Calculations on α-Ti (space group P63/mmc) (-2.4% biaxial strain in the (0001) plane, other dimensions held) with DFT (PBE) (remark: doubtful) yield an energy relative to the unstrained cell of 17.02 meV/atom. With GW (G₀W₀@PBE), we obtain for Ga<sub>2</sub>N<sub>3</sub>Y (space group P3m1) a calculated band gap of 1.92 eV. Calculations on ordered Mg<sub>0.4</sub>Cd<sub>0.6</sub>Te (space group R3m) (under uniaxial strain of -1% in the [0001] direction) with DFT (PBEsol) yield a mean electron mass of 0.10 electron masses. Calculations on BaPbSn2S6 (space group P4/mmm) with SevenNet-l3i5 (machine-learned potential) yield a lowest optical phonon at the zone centre (negative if imaginary) of -95.06 cm⁻¹. With PBE+D4, we obtain for w-BN (biaxially strained by +1.2% in the (0001) plane) (remark: without LO-TO splitting) a top optical phonon of 1106 cm⁻¹. Experiment gives unstrained BN (hexagonal, AA' stacking, P63/mmc) a highest zone-centre phonon of 1367 cm⁻¹ (infrared spectroscopy). Calculations on a 2D slab of S<sub>4</sub>SnTi (biaxially strained in plane by -1.2%) with PET-MAD-S 1.6 (machine-learned potential) yield an energy relative to the unstrained cell of 3.068 meV/atom and a mean in-plane stress, positive in tension of -1.138 N/m. Calculations on ordered Sn<sub>0.5</sub>Ge<sub>0.25</sub>Si<sub>0.25</sub> (space group Pm) with PET-OMAD-S (machine-learned potential) yield an energy of formation of 0.09 eV per atom. With PBE+D3(BJ), we obtain for ordered In<sub>0.5</sub>Ga<sub>0.5</sub>Se (space group P6<sub>3</sub>mc) a volume of 26.8 Å³ per atom. With PET-OMAD-S+D3(BJ) (machine-learned potential), we obtain for GaInO<sub>4</sub>Zn (space group R3m) (biaxially strained by -1.5% in the (0001) plane) a volume of 11.3 Å³ per atom. With DFT (PBEsol), we obtain for C<sub>2</sub>ScTa (space group R-3m) (biaxially strained by -0.8% in the (0001) plane) a lattice constant a of 3.144 Å, a lattice constant c of 15.84 Å, a density of 9.179 g/cm³, a mean distance to the nearest neighbour of 2.224 Å, a shortest distance from Ta to its first shell of neighbours of 2.202 Å and a longest distance from Ta to its first shell of neighbours of 2.202 Å. With HSE06@PBE, we obtain for ordered In<sub>0.125</sub>Ga<sub>0.125</sub>Al<sub>0.75</sub>N (space group Pm) ([010] axis strained by +2.4%, remaining dimensions unchanged) a calculated smallest direct gap of 3.751 eV. With PBEsol+D3(BJ), we obtain for ordered GaTe<sub>0.5</sub>Se<sub>0.25</sub>S<sub>0.25</sub> (space group P3m1) (biaxially strained by +2.4% in the (0001) plane) an energy relative to the unstrained cell of 7.847 meV/atom and a mean in-plane stress, positive in tension of 2.116 GPa. With r2SCAN meta-GGA, we obtain for Nb<sub>2</sub>O<sub>5</sub> (space group Pmmn) an energy of formation of -2.88 eV per atom. In the lab, Nb2O5 (high-temperature form, P2/m) shows a formation enthalpy of -454 kcal/mol (298 K). Calculations on ordered InTe<sub>0.25</sub>Se<sub>0.25</sub>S<sub>0.5</sub> (space group P3m1) with PBE+D3(BJ) (remark: doubtful: the gap is so narrow that the bands may be inverted) yield a hole mass (harmonic mean over directions) of 0.252 m_e. With DFT (PBEsol), we obtain for ordered LiTa<sub>0.5</sub>Nb<sub>0.5</sub>O<sub>3</sub> (space group R3) (biaxially strained by -2.25% in the (11-20) plane) (remark: doubtful) a hole mass (harmonic mean over directions) of 2.181 m_e. Calculations on Mo<sub>2</sub>Si<sub>4</sub>Ta<sub>3</sub>Zr<sub>3</sub> (space group Amm2) (+1.2% shear, axes [100] and [001]) with r2SCAN meta-GGA yield a mean distance to the nearest neighbour of 2.622 Å, a shortest distance from Ta to its first shell of neighbours of 2.613 Å and a longest distance from Ta to its first shell of neighbours of 3.358 Å.